Calculated properties

ScIn$_{2}$N$_{3}$ (No. 71) | r2SCAN | V/N 12.3 Å3/atom
wurtzite CdTe (No. 186), +0.5% uniaxial strain along [0001] | HSE06 | V/N 35.4 Å3/atom [observed: unstrained CdTe (F-43m): volume 34.01 Å³/atom (diffraction)]
ZnLaAg$_{2}$ (No. 166) | PBEsol | V/N 21.8 Å3/atom
ZrNb$_{2}$CN$_{2}$ (No. 44) | SOGGA | V/N 11.1 Å3/atom
YCuS2 (P3m1) | r2SCAN | V/N 20.2 Å3/atom [observed: YCuS2 (Pnma): volume 21.06 Å³/atom (diffraction)]
SrPtGa3 (I4mm), at 5 GPa | rev-vdW-DF2 | V/N 19.7 Å3/atom
AlInGa2N3As (Cm) | HSE06 | V/N 14.4 Å3/atom
LaCo$_{2}$B$_{2}$ (No. 139), at 6 GPa | r2SCAN | V/N 12.7 Å3/atom
Cu$_{5}$Sn (No. 216) | r2SCAN | V/N 13.4 Å3/atom
Y$_{4}$MgAg (No. 123) | r2SCAN | V/N 28.5 Å3/atom
Tl$_{2}$Ti$_{2}$O$_{7}$ (No. 12) | PBEsol | V/N 14.6 Å3/atom
Ba2SnS3 (P-3m1) | PET-OMAD-S (machine-learned potential) | V/N 29.3 Å3/atom
K$_{2}$HgSiSSe$_{3}$ (No. 8) | PBEsol | V/N 27.8 Å3/atom
CsAgPo (No. 129), +1% biaxial strain in the (001) plane | PBEsol+D3(BJ)-ATM+SOC | V/N 34.3 Å3/atom
cubic ZnTe, at 6 GPa | WC | V/N 25.2 Å3/atom [observed: ZnTe (F-43m) at ambient pressure: volume 28.22 Å³/atom (diffraction)]
RuNi$_{3}$Si$_{8}$ (No. 221), +2.4% biaxial strain in the (001) plane | PBEsol | V/N 13.7 Å3/atom
KSrP (No. 166) | SOGGA | V/N 33.1 Å3/atom
NiRe$_{2}$O$_{8}$ (No. 164), +1% biaxial strain in the (0001) plane | SCAN+rVV10 | V/N 14.9 Å3/atom
LaRh$_{3}$Al$_{2}$ (No. 191) | r2SCAN | V/N 17.4 Å3/atom
LuSc$_{2}$S$_{4}$ (No. 12) | vdW-DF2 | V/N 22.5 Å3/atom
LaAuGa$_{6}$ (No. 123), at 5 GPa | PBEsol | V/N 18.3 Å3/atom
BaSrCu$_{4}$ (No. 191) | PBEsol | V/N 22.3 Å3/atom
GaAl3P3Sb (Pmm2) | PBEsol | V/N 22.3 Å3/atom
NbWS$_{3}$Se (No. 156) | r2SCAN+D3(BJ) | V/N 19.3 Å3/atom
Cd4ZnS5 (I-4m2) | revTPSS | V/N 24.3 Å3/atom
BiAlO$_{3}$ (No. 99) | MACE-MPA-0 (machine-learned potential) | V/N 12.4 Å3/atom
V$_{2}$Ir$_{3}$Mg (No. 123) | LAK | V/N 14.4 Å3/atom
TaTiMoRh (No. 99) | HSE06 | V/N 15.6 Å3/atom
LaYC$_{4}$ (No. 65) | PBEsol | V/N 15.1 Å3/atom
Rh5Cd (P4/mmm), +2.4% uniaxial strain along [110] | PBEsol | V/N 14.4 Å3/atom
Fr3CsAt4 (Im-3m) | HSE06 | V/N 55.0 Å3/atom
TiSiO$_{4}$ (No. 65), at 15 GPa | vdW-DF3-opt1 | V/N 8.7 Å3/atom